Computed values

rocksaline MgWN₂ | DFT-r2SCAN | ΔH_f -1.07 eV/atom
lead magnesium iodide (PbMg₂I₆) in P3̄1m, (0001)-oriented surface | r2SCAN+rVV10 | valence band maximum below the vacuum level 6.41 eV
intermetallic Mg₂Zr in I4/mmm | DFT-PBEsol | ΔH_f 0.02 eV/atom
4-nm-thick Ga₂₁In₁₅N₃₆ containing Li–O pairs | HSE06 configuration-coordinate curves, with band edges from PBE+U shifted to HSE06 | capture barrier for electrons 0.125 eV
tantalum beryllium boride (Ta₃BeB₅) in Amm2 | DFT-r2SCAN | ΔH_f -0.72 eV/atom
praseodymium platinum boride (PrPt₆B₂) in P6/mmm | DFT-r2SCAN (remark: 4f moments left out) | net spin moment 0.00 μB per atom
cesium oxide (Cs₂O) in P3̄m1 | HSE06+D3 | calculated bandgap 2.36 eV; vs experiment: Cs2O (R-3m): optical gap 1.65 eV (an indirect edge, at 4.2 K, by optical absorption)
wurtzite LaN in P6₃mc | r2SCAN+rVV10 | crystallographic density D_x 5.86 g/cm3 | cohesive energy per atom 6.05 eV/atom; vs experiment: LaN (Fm-3m): density 6.9 g/cm³ (X-ray density), cohesive energy 1205 kJ/mol (heats of formation)
BaNbAsO5 in Pnma | DFT-r2SCAN | calculated bandgap 2.25 eV
AgRhO2 in P63/mmc, (10-10) surface, against: TiO2 | HSE06, with the vacuum from r2SCAN+rVV10 | ionisation potential at the HSE06 level 5.93 eV | HSE06 electron affinity 3.78 eV
TlPb₂BrCl₆ in P2₁/c | DFT-HSE06 | calculated lowest direct bandgap 2.87 eV
magnesium-doped GaP with a dopant concentration of 10^16.8 cm⁻³, grown at 850 °C and anion share 0.8 | HSE (33% exact exchange) defect energies in mass action | common logarithm of the number of holes per cubic centimeter 16.78 | supersaturation expressed as a chemical potential difference -0.562 eV